First-principles data

When a C2 F1 K1 O4 Sn1(100) slab (P2_1/c) (outermost layer Sn, subsurface O, from the bulk band edges) is calculated with r²SCAN+rVV10, the electron affinity is 2.99 eV.
We ran HSE06 hybrid DFT on a lutetium thiophosphate(010) slab (P2_1/c) (outermost layer half a layer of S, subsurface half a layer of S, Lu, PS, 2 S, PS, Lu, 2 S, 2 S and Lu, from the bulk band edges) and found that its electron affinity is 4.11 eV.
We ran HSE06 hybrid DFT on a (010) slab of barium chromium sulfide BaCr10S16 (P-1) (outermost layer 2 S, subsurface BaCr2, from the bulk band edges) and found that its electron affinity is 4.66 eV.
We ran HSE06 hybrid DFT on an Ir1 O6 Sr1 Te1(0001) slab (P312) (outermost layer half a layer of IrTe, subsurface 3 O, from the bulk band edges) and found that its electron affinity is 4.38 eV.
When a (0001) slab of palladium hafnium fluoride PdHfF6 (R-3) (outermost layer half a layer of Pd, subsurface 3 F, from the bulk band edges) is calculated with HSE06 hybrid DFT, the electron affinity is 5.02 eV.
We ran HSE06 hybrid DFT on an epsilon-indium monoselenide(0001) slab (outermost layer Se, subsurface In, from the bulk band edges) and found that its electron affinity is 4.54 eV. In experiments on InSe (layered, R3m), the electron affinity is 4.45 eV (few layers).
When a H8 Ir1 O8 Sr2(010) slab (P2_1/c) (outermost layer H, subsurface O, from the bulk band edges) is calculated with r2SCAN meta-GGA, the electron affinity is 3.53 eV.
When a (0001) slab of rubidium tungsten chloride Rb3W2Cl9 (P6_3/mmc) (outermost layer Rb, subsurface 3 Cl, from the bulk band edges) is calculated with HSE06 hybrid DFT, the electron affinity is 2.23 eV.